r2SCAN meta-GGA predicts that BaIr2Sn2(101) surface (No. 139) (8.3 Å film) has a near-Fermi-level density of states (DOS, window half-width ≈ 0.2 eV) of 0.380 states/eV per atom.
SCAN+rVV10 gives the neutral nitrogen vacancy (site 6 of 8) in In4GaAl3N8 (No. 8) (32-atom cell) a theoretical largest energy gap near the Fermi level of 1.492 eV and a theoretical ε(lowest unoccupied) − ε(highest occupied) of 0.000 eV.
r2SCAN meta-GGA gives Bi5Sb3O14 (No. 2) (remark: doubtful: the cell and its end members may not have kept one structure) an energy of mixing ΔE_mix (reference states: Bi4O7 and Sb4O7, both in space group P-1) of -43.88 meV atom⁻¹.
r2SCAN meta-GGA gives a neutral tin self-interstitial in Hf3Zr3MnSn2 (No. 157) (27-atom cell) a near-Fermi-level density of states (DOS, window half-width ≈ 0.4 eV) of 0.688 states/eV per atom.
r2SCAN+SOC gives the (11-20) surface of ScAu2AgGa2 (P-3m1) (8.9 Å film) (remark: doubtful: it includes the strain energy of another functional's geometry) a surface energy σ of 1.1 J/m2.
HSE06+D3(BJ) predicts that a neutral indium-on-gallium antisite defect (site 2 of 4) in In4Ga4SeTe7 (No. 6) (32-atom cell) has a theoretical largest energy gap near the Fermi level of 0.972 eV and a theoretical ε(lowest unoccupied) − ε(highest occupied) of 0.972 eV.
BLYP predicts that Hf2ZrN (No. 65) has a near-Fermi-level density of states (DOS, window half-width ≈ 0.4 eV) of 0.562 states/eV per atom.
DFT (PBEsol) predicts that a neutral hydrogen interstitial defect in silicon (No. 17) (72-atom cell) (remark: doubtful) has a theoretical largest energy gap near the Fermi level of 0.325 eV. As measured, undoped Si (α) has a band gap of 1.1 eV.
HSE06 hybrid DFT gives the (110) surface of CuPtSb (Cmce) (9.8 Å film) (remark: doubtful: it includes the strain energy of another functional's geometry) a surface energy σ of 1.0 J/m2.
HISS predicts that the (001) surface of Mg2CuAs2O8 (P-1) (6.2 Å film) has a net magnetization of 0.1 Bohr magnetons per atom.
DFT (PBEsol) predicts that ZrTiCu (No. 129) has a compression modulus of 121 GPa.
DFT-LDA predicts that Ti2Ni (No. 227) has a near-Fermi-level density of states (DOS, window half-width ≈ 0.4 eV) of 1.486 states/eV per atom.
BEEF-vdW gives PdAg2(001) surface (No. 62) (13.6 Å film) (remark: doubtful: it includes the strain energy of another functional's geometry) a surface energy σ of 0.9 J/m2.
r2SCAN meta-GGA gives InGa2As2Sb (No. 8) an a of 13.94 Å, a cell length b of 4.219 Å and a c of 5.981 Å.
r2SCAN+SOC predicts that Nb substituting for Sc (site 1 of 3) in Sc7P3 (P63mc) (1 in 28) has a near-Fermi-level density of states (DOS, window half-width ≈ 0.4 eV) of 0.800 states/eV per atom.
DFT-LDA predicts that Ba4Pd4Li3AgZn4 (No. 160) has a near-Fermi-level density of states (DOS, window half-width ≈ 0.4 eV) of 0.525 states/eV per atom.
PET-OMat-S (machine-learned potential) predicts that FeSbTe (No. 62) (remark: not the ground state) has a Voigt–Reuss–Hill shear modulus of 6.64 GPa, an aggregate Young's modulus Y (VRH) of 18.60 GPa, a maximum zone-centre phonon frequency ω_max of the modelled cell of 219.6 cm^-1, a Poisson's ratio (Hill) of 0.400, a polycrystalline longitudinal sound velocity of 2.631 km s⁻¹ and a polycrystalline shear wave velocity of 1.073 km s⁻¹.
r2SCAN meta-GGA predicts that Y substituting for Pb in galena (PbS) (Fm-3m) (1 in 16) has a theoretical largest energy gap near the Fermi level of 0.836 eV and a theoretical ε(lowest unoccupied) − ε(highest occupied) of 0.000 eV. Measurements on undoped PbS (Fm-3m) find a band gap of 0.41 eV (powder, diffuse reflectance).
HISS gives Ba3Hf2VO9 (No. 164) a maximum spin magnetic moment on a single atom of 0.876 μ_B.
mBJ gives a zinc dopant on a silicon site in beta-silicon nitride (1 in 12) a total spin magnetic moment of the cell of 2 μ_B and a maximum spin magnetic moment on a single atom of 0.560 μ_B.
r2SCAN meta-GGA predicts that a (10-10) film of CoPt2O6 (about 13 Å thick (on the ordered crystal's own axes), with S for the outermost O) has a net magnetization of 0.4 Bohr magnetons per atom.
r2SCAN+D3(BJ) predicts that a bismuth dopant on a selenium site (site 2 of 3) in WMo2S3Se3 (No. 156) (1 in 12) (remark: doubtful: the moment doesn't fit the electron count, so bands are partly filled on this k-mesh) has a total spin magnetic moment of the cell of 0.752 μ_B and a maximum spin magnetic moment on a single atom of 0.108 μ_B.
DFT (PBEsol) predicts that silver chloride (No. 136) has an a of 7.057 Å, a c of 4.279 Å, a density ρ of 4.467 g/cc, an avg. NN distance rNN of 2.506 Å and a minimum atomic pair distance r_min of 2.506 Å. Measurements on AgCl (cerargyrite, Fm-3m) find a density of 5.56 g/cm³ (given as specific gravity).
HSE06 hybrid DFT predicts that HfZr4C2N3 (No. 107) has a near-Fermi-level density of states (DOS, window half-width ≈ 0.4 eV) of 0.214 states/eV per atom.